Calculated properties

According to SevenNet-0 (machine-learned potential), MoW2Nb in P2/m, monoclinic has a bulk modulus B of 262 GPa.
According to PET-OMat-S (machine-learned potential), ZnHg4CdTe6 in Cm, monoclinic has a minimum optical phonon frequency ω_min at the Γ point (imaginary modes negative) of 22.46 cm-1.
According to SevenNet-l3i5 (machine-learned potential), PbSnO3 in I4/m (-1% biaxial strain in the (001) plane) has an atomic volume of 17.7 Å3/atom. As measured, unstrained PbSnO3 (Fd-3m) has a volume of 15.39 Å³/atom (diffraction).
According to rigid-ion Morse (force field), Ti2ZrBa3O9 in Pmm2, orthorhombic (uniaxial [001] strain of +2%, laterally clamped) (remark: doubtful) has a strain energy E_s of 4.483 meV/atom and a uniaxial stress (tension positive) of 5.089 GPa.
At the MACE-MPA-0 (machine-learned potential) level, AlCd2Pd in Pm, monoclinic shows a minimum optical phonon frequency ω_min at the Γ point (imaginary modes negative) of 45.80 cm-1.
At the PBEsol level, AlGaPSb in I-4m2, tetragonal shows a formation enthalpy of -0.23 eV atom⁻¹.
At the PBEsol level, SiSn in R-3m, rhombohedral shows a bulk modulus B of 53 GPa.
According to PBEsol, BC2As in Pmm2, orthorhombic (+2% biaxial strain parallel to (100), zero out-of-plane strain) has a minimum optical phonon frequency ω_min at the Γ point (imaginary modes negative) of 342.0 cm-1.
According to rev-vdW-DF2, Ge3SnI8 in P3m1, trigonal has a calculated bandgap energy of 1.59 eV.
At the bond-order (force field) level, wurtzite cadmium selenide (-2.4% isotropic strain within the (0001) plane) shows a strain energy E_s of 10.74 meV/atom and a mean in-plane normal stress in the tension-positive convention of -2.720 GPa.
According to PBEsol, MoW7 in P-4m2, tetragonal (remark: doubtful) has a density of states within about 0.2 eV of the Fermi energy of 0.396 states/eV per atom.
According to PBE, cobalt gallate (CoGa2O4) in Fd-3m, cubic (+1% uniaxial strain parallel to [110]) (remark: doubtful) has a harmonic average of the effective mass of holes over crystal directions of 3.308 m_e.
According to PBE, Li3Na2F5 in I4/mmm, tetragonal (-3% isotropic strain within the (001) plane) has a m_e* of 0.76 m_e.
According to PBE+D4, AlGaAsSb in P3m1, trigonal (+1% isotropic strain within the (0001) plane) has a calculated bandgap energy of 0.22 eV.
According to LDA, BaSrHfZrO6 in P2/m (at 4 GPa) has a m_e* of 0.49 m_e.
At the PBE level, titanium monosulfide (TiS) in R-3m, rhombohedral (with the lattice vectors of MnS) shows a density of states within about 0.4 eV of the Fermi energy of 1.089 states/eV per atom.
According to mBJ, HgPbSSe in R3m, rhombohedral (P = 2 GPa) has a calculated direct gap E_g,dir of 1.327 eV.
At the PBE level, PbFCl-type zirconium oxysulfide (-1.5% isotropic strain within the (001) plane) shows a harmonic average of the effective mass of holes over crystal directions of 0.493 m_e, a strain energy E_s of 6.429 meV/atom and a mean in-plane normal stress in the tension-positive convention of -4.934 GPa.
At the SevenNet-l3i5+D3(BJ) (machine-learned potential) level, In6TeSSe4 in Cm, monoclinic (-3.6% biaxial strain parallel to (001), zero out-of-plane strain) shows a strain energy E_s of 22.74 meV/atom and a mean in-plane normal stress in the tension-positive convention of -4.002 GPa.
At the r²SCAN+D3(BJ) level, BAlP2 in P-4m2, tetragonal shows a calculated bandgap energy of 0.87 eV.
At the r²SCAN+rVV10 level, SnZrBa2O6 in P4/mmm, tetragonal (-2.4% isotropic strain within the (110) plane) shows a calculated direct gap E_g,dir of 4.735 eV. When unstrained BaZr0.5Sn0.5O3 (alloy, Pm-3m) is measured, the band gap is 4.2 eV (UV-vis diffuse reflectance at room temperature).
According to r²SCAN, B2NAs in P-6m2, hexagonal (remark: doubtful: it includes the strain energy of another functional's geometry) has a formation enthalpy of 0.63 eV atom⁻¹.
According to WC, hexagonal close-packed iridium (P = 10 GPa) has a density of states within about 0.2 eV of the Fermi energy of 1.127 states/eV per atom.
According to HSE06@PBE, an ultrathin sheet of Sn3ICl5 has a calculated direct gap E_g,dir of 3.085 eV.